1. Li₃La₅Ti₆Nb₂O₂₆ in #3: r2SCAN meta-GGA (remark: without LO-TO splitting) highest phonon wavenumber at q = 0 (without LO–TO splitting) 902 1/cm
2. WO₂(SeO₃) in #14: r2SCAN+D4 (remark: without LO-TO splitting) highest phonon wavenumber at q = 0 (without LO–TO splitting) 1039 1/cm
3. PbLa₄Ti₄O₁₅ in #165: r2SCAN meta-GGA (remark: without LO-TO splitting) highest phonon wavenumber at q = 0 (without LO–TO splitting) 769 1/cm
4. Ba3SiO in P63/m: r2SCAN meta-GGA (remark: without LO-TO splitting) highest phonon wavenumber at q = 0 (without LO–TO splitting) 368 1/cm
5. paraelectric lithium niobate in #167: HSE06 hybrid DFT (remark: without LO-TO splitting) highest phonon wavenumber at q = 0 (without LO–TO splitting) 907 1/cm [measured: LiNbO3 (R-3): highest zone-centre phonon = 738 cm⁻¹ (powder, Raman scattering)]
6. calcite-type FeBO3 in R-3c: r2SCAN+U (remark: without LO-TO splitting) highest phonon wavenumber at q = 0 (without LO–TO splitting) 1227 1/cm
7. CaBe₃TeO₇ in #186: r2SCAN meta-GGA (remark: without LO-TO splitting) highest phonon wavenumber at q = 0 (without LO–TO splitting) 1000 1/cm
8. Gd3CuO6 in P-1: r2SCAN+U (remark: without LO-TO splitting) highest phonon wavenumber at q = 0 (without LO–TO splitting) 629 1/cm
9. Na₄Sr(CN₂)₃ in #229: r2SCAN meta-GGA (remark: without LO-TO splitting) highest phonon wavenumber at q = 0 (without LO–TO splitting) 2057 1/cm
10. K₅MnZrTaO₅F₆ in #129: PBEsol+U (remark: without LO-TO splitting) highest phonon wavenumber at q = 0 (without LO–TO splitting) 860 1/cm
11. La₄ScGaAl₂O₁₂ in #148: r2SCAN meta-GGA (remark: without LO-TO splitting) highest phonon wavenumber at q = 0 (without LO–TO splitting) 757 1/cm
12. hafnium oxide (HfO₂) in #62: PBE0 (remark: without LO-TO splitting) highest phonon wavenumber at q = 0 (without LO–TO splitting) 777 1/cm [measured: HfO2 (monoclinic, P21/c): highest zone-centre phonon = 774 cm⁻¹ (highest Raman-active mode, Raman spectroscopy)]